Calculated properties

At the GGA-PBEsol level, perovskite cadmium metatitanate (space group Pnma, no. 62) (+1.6% uniaxial strain along [001], other dimensions held) shows an average electron effective mass of 0.81 m₀.
At the r²SCAN level, monoclinic Mn1 Si1 Sn5 V2 (space group C2, no. 5) (+1.2% biaxial strain in the (001) plane) shows a mean atomic volume of 19.8 Å3/atom.
According to HSE06@PBE, tetragonal sodium metatantalate (space group P4/mbm, no. 127) has a calculated bandgap energy of 4.13 eV. In experiments on NaTaO3 (orthorhombic perovskite, Pnma), the band gap is 4.0 eV.
At the r2SCAN+D3(BJ) level, trigonal Ag1 Ga1 P2 Se6 (space group P-31c, no. 163) (-1% biaxial strain in the (0001) plane) shows an average electron effective mass of 0.22 m₀.
According to r2SCAN+rVV10, trigonal Bi2 Li2 Th1 (space group P-3m1, no. 164) has a hole effective mass (harmonic mean over directions) of 0.281 m₀.
At the EAM (force field) level, tetragonal Co1 Ni2 Ti1 (space group P4/mmm, no. 123) (+1% biaxial strain in the (001) plane) shows an E_strain of 0.965 meV atom⁻¹ and an avg. in-plane stress (+ = tension) of 1.201 GPa.
At the MS0 level, orthorhombic Hg1 Pb3 S4 (space group Pmm2, no. 25) shows a calculated bandgap energy of 0.00 eV.
At the LDA level, rhombohedral Rh1 Se2 Tl1 (space group R-3m, no. 166) shows a mean atomic volume of 21.8 Å3/atom.
At the LAK level, monoclinic Co2 S3 Se3 V2 (space group Pm, no. 6) shows a N(E) within ~0.2 eV of EF of 0.416 states/eV per atom.
At the MACE-MPA-0 (machine-learned potential) level, V3Al2C2N3 (space group R3m) (-3% biaxial strain in the (10-10) plane) shows an E_strain of 23.32 meV atom⁻¹ and an avg. in-plane stress (+ = tension) of -14.85 GPa.
At the vdW-DF level, rhombohedral Ga3 In1 Te4 (space group R3m, no. 160) shows a calculated bandgap energy of 0.40 eV.
At the GGA-PBEsol level, tetragonal Ag2 Cu1 Fe1 O8 P2 (space group P-4, no. 81) shows a largest local magnetic moment (spin contribution) of 3.532 μ_B.
According to r2SCAN-L, WC-type zirconium monotelluride (-1.2% uniaxial strain along [11-20]) has a mean atomic volume of 24.2 Å3/atom. As measured, unstrained ZrTe (P-6m2) has a volume of 23.63 Å³/atom (diffraction).
At the r²SCAN level, monoclinic Ag1 Se3 Sn2 (space group C2/c, no. 15) shows a volumetric mass density of 6.586 g/cm³, a mean nearest-neighbour distance of 2.873 Å, an a-axis lattice constant of 7.078 Å, a b-axis lattice constant of 12.33 Å, a unit-cell parameter c of 7.136 Å and a β (conventional cell) of 109.5 deg.
According to GGA-PBEsol, trigonal H9 Li2 Mg1 Ni3 (space group P-3m1, no. 164) (-3% biaxial strain in the (0001) plane) has a calculated bandgap energy of 0.00 eV.
According to vdW-DF2, tetragonal Co1 Ni3 Ru2 Si6 (space group P4mm, no. 99) has a formation energy of -0.14 eV atom⁻¹.
At the rev-vdW-DF2 level, Pd2BiTe3 (space group P-3m1) shows a N(E) within ~0.4 eV of EF of 0.517 states/eV per atom.
According to revTPSS, rhombohedral Ir1 Ni1 Sr2 (space group R3m, no. 160) has a N(E) within ~0.2 eV of EF of 1.333 states/eV per atom and an average electron speed at the Fermi level of 2.130 10⁵ m/s.
According to GGA-PBEsol, orthorhombic In1 Ni2 (space group Cmcm, no. 63) has a mean atomic volume of 13.3 Å3/atom. Measurements on In1 Ni2 (P63/mmc) find a volume of 12.97 Å³/atom (diffraction).
At the PBEsol+DMFT level, tetragonal Fe5 Si7 (space group I4mm, no. 107) (-3% biaxial strain in the (001) plane) shows a maximum long-time d-shell magnetic moment in the paramagnetic phase of 0.391 μ_B, a maximum equal-time d-shell moment of 1.665 μ_B and a quasiparticle mass renormalization of 1.463.
At the GGA-PBEsol level, Ag12CuAu (space group Cmmm) (+0.5% uniaxial strain along [100]) shows a mean atomic volume of 16.3 Å3/atom.
According to GGA-PBEsol, triclinic Ag1 Hg2 S2 Sc1 Se2 (space group P1, no. 1) has a mean atomic volume of 25.7 Å3/atom.
According to r²SCAN, trigonal Al5 In3 N7 P1 (space group P3m1, no. 156) has an a-axis lattice constant of 3.292 Å, a unit-cell parameter c of 22.40 Å, a volumetric mass density of 4.806 g/cm³ and a mean nearest-neighbour distance of 1.982 Å.
At the AM05 level, TaMnNiRh (space group I-4m2) shows a N(E) within ~0.4 eV of EF of 0.851 states/eV per atom and a largest local magnetic moment (spin contribution) of 2.348 μ_B.
According to GGA-PBEsol, monoclinic Cs2 Se5 (space group C2/m, no. 12) (remark: without LO-TO splitting) has a highest phonon wavenumber at q = 0 (without LO–TO splitting) of 244 cm-1.
At the r2SCAN+rVV10 level, trigonal S3 Se7 Sn3 Ta2 (space group P3m1, no. 156) shows a formation energy of -0.64 eV atom⁻¹.
According to GGA-PBEsol, trigonal I1 Na1 O6 Pt1 (space group P312, no. 149) has a volumetric mass density of 6.120 g/cm³, a mean nearest-neighbour distance of 1.992 Å, an a-axis lattice constant of 5.180 Å, a unit-cell parameter c of 5.150 Å and a mean bond length between the Na site and its 6 nearest neighbours of 2.419 Å.
At the r²SCAN level, α-molybdenum diboride (space group P6/mmm, no. 191) shows a mean atomic volume of 8.8 Å3/atom. Experimentally, it has a volume of 8.36 Å³/atom (diffraction).
At the HISS level, cubic Co2 Er1 Zr1 (space group Fm-3m, no. 225) shows a calculated bandgap energy of 0.00 eV.
According to rVV10, monoclinic C₂H₁₂Tl₂N₂ (space group P2₁/c, no. 14) has a hole effective mass (harmonic mean over directions) of 1.595 m₀.
At the MACE-MPA-0 (machine-learned potential) level, tetragonal Fe2 P2 U1 (space group P4/nmm, no. 129) (+1% biaxial strain in the (001) plane) shows a mean atomic volume of 13.6 Å3/atom.
According to LDA, Tl2AgSb (space group Amm2) (remark: doubtful: it includes the strain energy of another functional's geometry) has a formation energy of 0.13 eV atom⁻¹.